Calculated properties

BaNbO6Ta3 in Pmmm by r2SCAN meta-GGA → volume per atom 13 Å³/atom
BiGa2In6 in C2/m by DFT (PBEsol) → volume per atom 25 Å³/atom
LaScZn8Ga4 in C2/m by r2SCAN+D3(BJ)-ATM → volume per atom 17 Å³/atom
As4Hg2SiSn in Fmm2 by PET-MAD-S 1.6 (machine-learned potential) → volume per atom 26 Å³/atom
BiK3O4 in P-1 by PET-OMat-S (machine-learned potential) → volume per atom 20 Å³/atom; vs experiment: volume = 18.71 Å³/atom (diffraction)
GeNiO3 in R-3 by rigid-ion Morse (force field) → volume per atom 10 Å³/atom
Co2HfZnZr in Imm2 by DFT (PBEsol) (remark: doubtful: it relaxed to a cell whose proportions differ from the given one's by over 8%) → volume per atom 15 Å³/atom
CsAgF3 in I4/mcm by DFT-LDA → volume per atom 16 Å³/atom; vs experiment: volume = 17.94 Å³/atom (diffraction)
CaN6 in Fddd by DFT (PBEsol) → volume per atom 13 Å³/atom
Cu3Au-type MgPt3 by HSE06 hybrid DFT → volume per atom 15 Å³/atom; vs experiment: MgPt3 (P4/mmm): volume = 14.00 Å³/atom (diffraction)
Sn2SiGe5C2 in Cm by DFT (PBEsol) → volume per atom 19 Å³/atom
AgPd2Pt8 in C2/m by r2SCAN meta-GGA → volume per atom 15 Å³/atom
Ge2Hf2Ti in P4/mbm by DFT (PBEsol) → volume per atom 18 Å³/atom
Mo5Pt10Ta in Immm by HSE06 hybrid DFT → volume per atom 15 Å³/atom
CoHf2Sn in P21/m by SevenNet-0 (machine-learned potential) (remark: doubtful: it relaxed to a cell whose proportions differ from the given one's by over 8%) → volume per atom 20 Å³/atom
Al2Mo2Nb3V in C2 by BEEF-vdW → volume per atom 16 Å³/atom
Pd8Ti3V in C2/m by r2SCAN meta-GGA → volume per atom 15 Å³/atom
Ti2CrRh in P4/mmm by DFT-LDA → volume per atom 13 Å³/atom
LiMgPtSb in F-43m by r2SCAN meta-GGA → volume per atom 17 Å³/atom
AgBiSn2 in P21/m by WC → volume per atom 26 Å³/atom
BiGeSc4Te2 in P2/m by PET-MAD-S 1.6 (machine-learned potential) → volume per atom 25 Å³/atom
Ir6STe3 in R3 by r2SCAN meta-GGA → volume per atom 19 Å³/atom
Au6Cu in I4/mmm by HSE06 hybrid DFT (remark: doubtful: the cells may differ in a second way, such as a distortion that only some of them made, so their differences needn't come from the stated change) → volume per atom 17 Å³/atom
AgBa2Sr in R3m by DFT-LDA → volume per atom 41 Å³/atom
Fe5Co2Rh in I4/mmm by r2SCAN meta-GGA → volume per atom 12 Å³/atom
Ga3GdPd2 in P6/mmm by SOGGA → volume per atom 17 Å³/atom
Bi4Se3Te3 in Cm by SCAN+rVV10 → volume per atom 32 Å³/atom
Au2Cu13 in P-1 by r2SCAN meta-GGA → volume per atom 12 Å³/atom
Pb8S5Se3 in P2/m by PET-MAD-S 1.6 (machine-learned potential) → volume per atom 28 Å³/atom
AuIn6La6NiPt4 in P-62m by PET-OMat-S (machine-learned potential) → volume per atom 24 Å³/atom
AsKLi2 in Pmmn by DFT (PBEsol) → volume per atom 23 Å³/atom
Fe2Co3Ni2 in R3m by DFT (PBEsol) → volume per atom 11 Å³/atom